DFT results

## β-Si₃N₄ (P6₃/m)
PBE+D3 results
remark: doubtful: it includes the strain energy of another functional's geometry
E_f: -1.2 eV/atom
experiment: formation enthalpy -828 kJ/mol, or -1.226 eV/atom (powder, 298.15 K, fluorine combustion calorimetry)

## Ge2TeS, sheet
PW91 results
E_f: -0.1 eV/atom

## LaTiGe₂ (Cmcm)
DFT-PBE results
remark: doubtful: it includes the strain energy of another functional's geometry
E_f: -0.6 eV/atom

## Bi₂Te₂Se (R-3m), free-standing 2D crystal, 1 layer
PBE+D3(BJ) results
E_f: -0.2 eV/atom

## KRbTa₂O₆ (C2/m)
DFT-r2SCAN results
remark: doubtful: it includes the strain energy of another functional's geometry
E_f: -2.9 eV/atom

## BiSb₅Se₉, free-standing 2D crystal
PBE+D3(BJ) results
remark: doubtful: it includes the strain energy of another functional's geometry
E_f: -0.2 eV/atom

## ilmenite NaBiO₃ (R-3)
MACE-MPA-0+D3(BJ) (machine-learned potential) results
E_f: -1.4 eV/atom

## Sc₂Ta₂AlGa₃Si₄ (C2)
DFT-PBE results
E_f: -0.3 eV/atom

## HfPt₂S₆ (P-31m), free-standing 2D crystal, 1 layer
SevenNet-0+D3(BJ) (machine-learned potential) results
E_f: -0.7 eV/atom

## Y₉ScIn₂N₁₂ (C2/m)
PET-OMAD-S (machine-learned potential) results
E_f: -1.5 eV/atom

## TaNbN (P4/nmm)
DFT (LDA) results
remark: doubtful: it includes the strain energy of another functional's geometry
E_f: -1.1 eV/atom

## Ta₃Al₂SiC₅ (P1)
revTPSS results
remark: doubtful: it includes the strain energy of another functional's geometry
E_f: -0.1 eV/atom

## GeSb₂Se₄ (R3m), free-standing 2D crystal, 1 layer
DFT-r2SCAN results
remark: doubtful: it includes the strain energy of another functional's geometry
E_f: -0.2 eV/atom

## BiSbSeTe₂ (P2/m), free-standing 2D crystal, 1 layer
rev-vdW-DF2 results
E_f: -0.2 eV/atom

## SbVN₂Cl₂ (R3m), free-standing 2D crystal, 1 layer
MACE-MPA-0 (machine-learned potential) results
remark: doubtful: it includes the strain energy of another functional's geometry
E_f: -0.4 eV/atom

## In₂Ga₃AsN₄ (P1)
DFT-r2SCAN results
E_f: -0.3 eV/atom

## Ni3Te2 (P21/m)
DFT (LDA) results
remark: doubtful: it includes the strain energy of another functional's geometry
E_f: -0.1 eV/atom

## Pt2SSe3 (P2/m), sheet, 1 layer
rev-vdW-DF2 results
E_f: -0.3 eV/atom

## Na2AlGaF8 (Amm2)
PET-MAD-S 1.6 (machine-learned potential) results
E_f: -3.3 eV/atom

## AlGa₃P₄ (P-43m)
DFT-PBE results
E_f: -0.5 eV/atom

## LiCo₂ (P6₃/mmc)
DFT-PBE results
E_f: 0.2 eV/atom

## Zn₂NCl (R3m)
PBE+D3(BJ) results
E_f: -0.3 eV/atom

## WPt₃ (I4/mmm)
PET-OMAD-S (machine-learned potential) results
E_f: -0.3 eV/atom

## TaTe2 (P63mc), sheet, 1 layer
PET-OMAD-S (machine-learned potential) results
remark: doubtful: it includes the strain energy of another functional's geometry
E_f: -0.3 eV/atom

## MgZnGe₂O₆ (Cm)
DFT-PBE results
remark: doubtful: it includes the strain energy of another functional's geometry
E_f: -1.7 eV/atom

## NbWTe₄ (Cm), free-standing 2D crystal, 1 layer
MACE-MPA-0 (machine-learned potential) results
remark: doubtful: it includes the strain energy of another functional's geometry
E_f: -0.3 eV/atom

## ZnCd3O4 (Pm-3m)
DFT-PBE results
E_f: -1.0 eV/atom

## Ga₅PAs₄ (R3m)
DFT (LDA) results
remark: doubtful: it includes the strain energy of another functional's geometry
E_f: -0.3 eV/atom

## C11b Cr₂Al
DFT-r2SCAN results
E_f: 0.0 eV/atom
experiment: formation enthalpy -32.7 kJ/mol, or -0.113 eV/atom (C11)

## YScInN3 (P3m1)
DFT-PBE results
E_f: -1.1 eV/atom

## SiSe₂ (I-42d)
AM05 results
remark: doubtful: it includes the strain energy of another functional's geometry
E_f: -0.4 eV/atom
experiment: SiSe2 (Ibam): formation enthalpy -0.61 eV/atom (298 K, thermochemical tables)

## ZrSnSe₄ (P2/m), free-standing 2D crystal, 1 layer
PBE+D3(BJ) results
E_f: -0.7 eV/atom